formula, space group, method, remark, result, measured
NbCo10B3, Fm-3m, DFT-r2SCAN, -, formation energy per atom -0.16 eV/atom, -
maxwellite (NaFe(AsO4)F), -, r²SCAN+U shifted to the HSE06 gap, -, refractive index in the long-wavelength limit 1.78; electronic dielectric constant 3.17; real refractive index (589 nm) 1.82; double refraction at long wavelengths 0.076; Δn at 589 nm 0.095; νd 25, -
rhombohedral Ra3Mo2O6N2, #166, DFT-r2SCAN, -, Vzz(Mo) -2.52 ×10²¹ V/m²; quadrupole asymmetry parameter for molybdenum 0.00; magnitude of e²qQ/h at the Mo site 1.34 MHz; highest ν_NQR(Mo) 0.402 MHz; Vzz(O) -4.24 ×10²¹ V/m²; quadrupole asymmetry parameter for oxygen 0.01, -
monoclinic RbLa2Cl6, #15, r²SCAN+rVV10, -, calculated E_gap 0.00 eV, -
LaMo2O7F, P2/c, DFT-r2SCAN, -, mean atoms-in-molecules (AIM) basin volume for La 18.7 Å3; mean atoms-in-molecules (AIM) basin volume for Mo 9.8 Å3; mean atoms-in-molecules (AIM) basin volume for O 16.4 Å3; mean atoms-in-molecules (AIM) basin volume for F 18.5 Å3, -
NiRh2Pt, P4/mmm, DFT-r2SCAN, -, L* (CIELAB colour) 90; CIE a* 1; CIE 1976 b* coordinate 2; CIELAB chroma C* 2, -
monoclinic Ba2Pt6AlGe, #12, DFT-r2SCAN, -, PDOS(EF) of barium 5d orbitals per eV per atom of Ba 0.16; PDOS(EF) of platinum 5d orbitals per eV per atom of Pt 0.22; PDOS(EF) of aluminum 3p orbitals per eV per atom of Al 0.29; PDOS(EF) of germanium 4s orbitals per eV per atom of Ge 0.058; PDOS(EF) of germanium 4p orbitals per eV per atom of Ge 0.36, -
monoclinic TlIF4, #15, DFT-r2SCAN, -, formation energy per atom -1.62 eV/atom, -
trigonal FrLa(SeO4)2, #147, DFT-r2SCAN, -, oxygen 2p occupation number per atom 4.8; centroid of the occupied O 2p PDOS (E_VBM = 0) -1.76 eV, -
orthorhombic PdTe2, #36, r²SCAN+rVV10, -, volume-normalised absorption cross-section of a small spherical particle in water over 400–700 nm 15 μm²/μm³; volume-normalised absorption cross-section of a small spherical particle in water over 700–1350 nm 4.0 μm²/μm³, -
monoclinic CoSeO3·H2O, #14, DFT-HSE06, -, highest Co on-site moment magnitude within atom-centered spheres 2.61 μB, -
tetragonal Ba2Au4InGe3, #115, DFT-r2SCAN, -, width of the hyperbolic region 0.00 eV; avg. Im ε_inter for λ from 800 to 2500 nm 29, -
C16H14N4O2, P-1, r²SCAN+rVV10 shifted to the HSE06 gap, -, refractive index in the long-wavelength limit 1.87; electronic dielectric constant 3.51; real refractive index (589 nm) 2.11; double refraction at long wavelengths 0.412; Δn at 589 nm 0.594; lowest photon energy with direct absorption coefficient α_dir ≥ 1 μm⁻¹ 2.16 eV, -
LiLa2IrO6, P21/c, DFT-r2SCAN, -, volume per atom 12.3 Å3/atom, volume = 12.29 Å³/atom (diffraction)
Pr3Sb5O12, I-43m, DFT-r2SCAN, -, praseodymium 5d occupation number per atom 1.2; centroid of the occupied Pr 5d PDOS (E_VBM = 0) -3.14 eV; antimony 5s occupation number per atom 1.5; centroid of the occupied Sb 5s PDOS (E_VBM = 0) -6.03 eV; antimony 5p occupation number per atom 1.6; centroid of the occupied Sb 5p PDOS (E_VBM = 0) -3.21 eV, -
tetragonal CaNiGeSi2, #107, DFT-r2SCAN, -, unscreened free-electron (Drude) plasma energy 4.57 eV; minimum unscreened plasma energy over polarizations 3.75 eV; energy of the lowest plasmon mode 16.37 eV; fraction of incident sunlight absorbed by an opaque specimen 41 %; luminous transmittance of a 10 nm thick film 21 %; width of the hyperbolic region 0.00 eV, -
monoclinic C4H4N6O4, #14, DFT-HSE06, -, calculated smallest direct gap 2.63 eV; calculated fundamental gap including spin–orbit effects 2.58 eV, -
tetragonal MgPt3Zn2, #123, DFT-r2SCAN, -, L* (CIELAB colour) 81; CIE a* 0.00; CIE 1976 b* coordinate 5; CIELAB chroma C* 5, -
tetragonal Sr2CuAu3Zn4, #115, DFT-r2SCAN, -, copper 3d occupation number per atom 9.9; occupied Cu 3d band centre relative to EF -2.87 eV; gold 5d occupation number per atom 9.8; occupied Au 5d band centre relative to EF -4.92 eV; zinc 3d occupation number per atom 10; occupied Zn 3d band centre relative to EF -7.49 eV, -
orthorhombic La2MgIn3, #69, DFT-r2SCAN, -, lanthanum 5d occupation number per atom 2.3; occupied La 5d band centre relative to EF -1.61 eV; lanthanum 4f occupation number per atom 0.1; occupied La 4f band centre relative to EF -1.22 eV; indium 5s occupation number per atom 1.1; occupied In 5s band centre relative to EF -5.72 eV, -
monoclinic Dy4B6O15, #15, DFT-r2SCAN, 4f levels left out, E above hull 30 meV/atom; mass density 6.69 g/cm3, -
triclinic Ba2PuO5(OH), #1, r²SCAN+U, -, volume per atom 16.1 Å3/atom, -
tetragonal Li2TlLaO4, #121, DFT-r2SCAN, -, electron effective mass m* 0.73 mₑ, -
BaZn2Al3, P6/mmm, DFT-r2SCAN, -, average QTAIM charge of Ba 1.12 e; average QTAIM charge of Zn -0.84 e; average QTAIM charge of Al 0.19 e, -